Calculated properties

hexagonal Rh₃Sn (space group No. 194) by PBEsol → volume 14.9 Å³/atom
FeIr4Zn (space group P4/mmm) by r2SCAN (remark: not the ground state; doubtful) → volume 13.9 Å³/atom
monoclinic K₂IrCl₂Br₄ (space group No. 12) by SevenNet-0 (machine-learned potential) → volume 31.7 Å³/atom
monoclinic Ag₇Cu₂ (space group No. 12) by PET-MAD-S 1.6 (machine-learned potential) → volume 16.1 Å³/atom
Pt3SO3 (space group R-3c) by r2SCAN → volume 14.1 Å³/atom
orthorhombic Ti₂In₂AgAl₃ (space group No. 47) by r2SCAN → volume 17.4 Å³/atom
Mn4PSbAs2 (space group Cm) by MACE-MPA-0 (machine-learned potential) → volume 15.0 Å³/atom
Hf3Co2Au3 (space group P-62m) by PET-OMat-S (machine-learned potential) → volume 17.0 Å³/atom
monoclinic La₄RhIn (space group No. 15) by PBEsol → volume 29.1 Å³/atom
orthorhombic Co₃RhCu₄Al₈ (space group No. 44) by PET-OMat-S (machine-learned potential) → volume 12.8 Å³/atom
orthorhombic Mn₂Co₂SiGe (space group No. 31) by PBEsol → volume 11.9 Å³/atom
monoclinic NaAsS₂ (space group No. 15) by HSE06 → volume 22.8 Å³/atom; vs lab value: NaAsS2 (P21/c): volume = 23.00 Å³/atom (diffraction)
tetragonal CuNiCo₆Al₄ (space group No. 139) by HSE12s (remark: doubtful: the cell isn't fully relaxed) → volume 12.7 Å³/atom
TiGe2 (space group P6222) by HISS → volume 15.4 Å³/atom; vs lab value: TiGe2 (Fddd): volume = 15.97 Å³/atom (diffraction)
CuAuAgIn2Sn (space group Pmm2) by HSE06 → volume 21.9 Å³/atom
monoclinic LiZnCl₃ (space group No. 12) by HSE06+D3 → volume 23.1 Å³/atom
tetragonal MnNi₂Ga₃ (space group No. 123) by PBEsol → volume 12.1 Å³/atom
tetragonal Ta₈Rh₂GaSn (space group No. 89) by r²SCAN+rVV10 → volume 17.4 Å³/atom
hexagonal CaSb (space group No. 194) by LDA → volume 30.2 Å³/atom
YMoN3 (space group Pmc21) by r²SCAN+D3(BJ) → volume 12.9 Å³/atom
In5N2AsSb2 (space group Cm) by PET-MAD-S 1.6 (machine-learned potential) → volume 24.4 Å³/atom
trigonal Rh₂Ga₂Ge (space group No. 164) by r²SCAN+D3(BJ)-ATM → volume 15.4 Å³/atom
orthorhombic NbAgIn (space group No. 63) by HSE06 → volume 18.8 Å³/atom
triclinic W₂OsTe₄ (space group No. 2) by PET-OMAD-S (machine-learned potential) → volume 24.9 Å³/atom